Calculations on HfS<sub>2</sub>Br<sub>2</sub> (space group C2/m) with PET-OMAD-S+D3(BJ) (machine-learned potential) yield a lowest optical phonon at the zone centre (negative if imaginary) of 65.12 cm⁻¹.

With GFN1-xTB (tight binding), we obtain for NbW<sub>2</sub>S<sub>3</sub>Se<sub>3</sub> (space group P3m1) (remark: doubtful: it relaxed to a cell whose proportions differ from the given one's by over 8%) a density of states within about 0.2 eV of the Fermi level of 0.498 states/eV per atom.

With PET-OMAD-S (machine-learned potential), we obtain for RuRh<sub>8</sub> (space group I4/mmm) a volume of 13 Å³/atom.

With HSE06, we obtain for Mg4ZnCdO6 (space group C2) (+1% uniaxial strain along [010]) a lattice constant a of 5.296 Å, a lattice constant b of 9.243 Å, a lattice constant c of 5.277 Å, a density of 5.067 g/cm³, a mean distance to the nearest neighbour of 2.082 Å and a shortest distance from Cd to its first shell of neighbours of 2.261 Å.

With HSE06, we obtain for SrSnO3 (space group Imma) (at 10 GPa) a lattice constant a of 5.606 Å, a lattice constant b of 7.892 Å, a lattice constant c of 5.673 Å, a density of 6.730 g/cm³, a mean distance to the nearest neighbour of 2.105 Å and a shortest distance from O to its first shell of neighbours of 2.020 Å. Experiment gives SrSnO3 (orthorhombic, Pnma) at ambient pressure a density of 6.56 g/cm³ (powder, X-ray density).

Calculations on MgPb4SSe4 (space group I4/m) with AM05 yield a hole mass (harmonic mean over directions) of 0.208 m_e.

Calculations on C<sub>8</sub>H<sub>12</sub> (space group C2/c) (at p = 4 GPa) with PBEsol+D3(BJ) yield a hole mass (harmonic mean over directions) of 4.351 m_e.

Calculations on Co2PtCu8 (space group C2/m) with MACE-MPA-0 (machine-learned potential) (remark: without LO-TO splitting) yield a top optical phonon of 223 cm-1.

Calculations on C<sub>6</sub>H<sub>6</sub>N<sub>2</sub>O<sub>2</sub>Te (space group P-1) (biaxially strained by +2% in the (001) plane) with r2SCAN+rVV10+SOC yield a theoretical band gap of 2.4 eV.

Calculations on α-NiMoO<sub>4</sub> ((100)-plane biaxial strain: +2.4%, cell clamped out of plane) with r²SCAN (remark: doubtful) yield a hole mass (harmonic mean over directions) of 4.419 m_e.

With rev-vdW-DF2, we obtain for ordered GaSe<sub>0.5</sub>S<sub>0.5</sub> (space group R3m) a hole mass (harmonic mean over directions) of 0.297 m_e.

Calculations on Mo<sub>3</sub>VS<sub>8</sub> (space group P-6m2) (at p = 3 GPa) with SOGGA11 yield a density of states within about 0.4 eV of the Fermi level of 0.212 states/eV per atom, a spin polarisation near the Fermi level of -3.37 % and a largest spin moment on one atom of 0.293 μB.

With HSE06+D3, we obtain for C<sub>6</sub>F<sub>4</sub>I<sub>2</sub> (space group P2<sub>1</sub>/c) a shortest distance from C to its first shell of neighbours of 1.336 Å and a longest distance from C to its first shell of neighbours of 1.386 Å.

Calculations on V<sub>2</sub>MoO<sub>8</sub> (space group Cmm2) (uniaxial strain ∥ [100]: +0.75%) with PBEsol yield a volume of 13 Å³/atom. As measured, unstrained V2MoO8 (Cmm2) has a volume of 13.18 Å³/atom (diffraction).

Calculations on Ba<sub>2</sub>CoAl (space group R3m) with r²SCAN yield an elastic Debye temperature of 95.18 K.

Calculations on TiWCo<sub>2</sub>Si<sub>4</sub> (space group P2/m) with r²SCAN yield a density of 7.388 g/cm³, a mean distance to the nearest neighbour of 2.388 Å, a lattice constant a of 5.081 Å, a lattice constant b of 2.845 Å, a lattice constant c of 7.182 Å and a β of the conventional cell of 90.01 °.

With rVV10, we obtain for monoclinic benzene (C6H6) (space group P21/c) a mean electron mass of 1.37 m_e.

Calculations on GaAlO<sub>3</sub> (space group Cmc2<sub>1</sub>) with HSE12 yield a theoretical band gap of 5.5 eV. In the lab, GaAlO3 (alloy, R-3c) shows a band gap of 6.45 eV (film, XPS energy-loss onset).

With PBEsol, we obtain for Sc2Ti6N (space group Fm-3m) (-3% uniaxial strain along [001]) a volume of 16 Å³/atom.

With r2SCAN+rVV10, we obtain for SnTaNbTe6 (space group Cm) a density of 7.349 g/cm³, a mean distance to the nearest neighbour of 2.845 Å, a lattice constant a of 13.47 Å, a lattice constant b of 3.508 Å, a lattice constant c of 11.71 Å and a β of the conventional cell of 108.9 °.

Calculations on CaCo₃CuB (space group P6/mmm) with PBEsol yield a lattice constant a of 4.992 Å, a lattice constant c of 6.802 Å, a density of 6.588 g/cm³, a mean distance to the nearest neighbour of 2.226 Å, a shortest distance from Ca to its first shell of neighbours of 2.857 Å and a longest distance from Ca to its first shell of neighbours of 3.401 Å.

Calculations on TiSn<sub>2</sub>NbSe<sub>8</sub> (space group P3m1) (biaxially strained by -3% in the (0001) plane) with rVV10 yield a density of states within about 0.4 eV of the Fermi level of 0.364 states/eV per atom, an energy relative to the unstrained cell of 17.67 meV/atom and a mean in-plane stress, positive in tension of -3.989 GPa.

Calculations on Ta<sub>2</sub>Mo<sub>5</sub> (space group R-3m) with mBEEF (remark: doubtful: it includes the strain energy of another functional's geometry) yield an energy of formation of -0.1 eV/atom.

Calculations on Cd2WMoN4 (space group P-6m2) with HSE06 yield a theoretical band gap of 0.0 eV.

Calculations on C<sub>32</sub>H<sub>34</sub>N<sub>2</sub>O<sub>2</sub>Se<sub>2</sub> (space group P-1) with rVV10 yield a bulk modulus of 13 GPa.

Calculations on NbW4Mo5 (space group P4/mmm) with PBEsol yield a lowest optical phonon at the zone centre (negative if imaginary) of 56.85 cm⁻¹.

Calculations on Pt<sub>3</sub>Pd<sub>7</sub> (space group Amm2) with PET-OMat-S (machine-learned potential) yield a volume of 15 Å³/atom.

Calculations on Y<sub>3</sub>Au<sub>4</sub>As<sub>4</sub> (space group Immm) with HSE06 yield a density of states within about 0.4 eV of the Fermi level of 0.331 states/eV per atom.

Calculations on C<sub>5</sub>H<sub>12</sub>S<sub>4</sub> (space group I-4) with SCAN (remark: doubtful) yield a hole mass (harmonic mean over directions) of 3.323 m_e.

Calculations on Ag<sub>2</sub>SiSe<sub>3</sub> (space group P2<sub>1</sub>/c) with HSE06 yield a lattice constant a of 6.942 Å, a lattice constant b of 7.001 Å, a lattice constant c of 13.94 Å, a density of 5.345 g/cm³, a mean distance to the nearest neighbour of 2.400 Å and a β of the conventional cell of 118.2 °.

Calculations on MgPd4Zn2Ga (space group Cmmm) (at 4 GPa) with BEEF-vdW yield a density of states within about 0.4 eV of the Fermi level of 0.311 states/eV per atom.

With rigid-ion Morse (force field), we obtain for Li<sub>2</sub>GeO<sub>3</sub> (space group Cc) a volume of 11 Å³/atom. In experiments on Li2GeO3 (Cmc21), the volume is 10.66 Å³/atom (diffraction).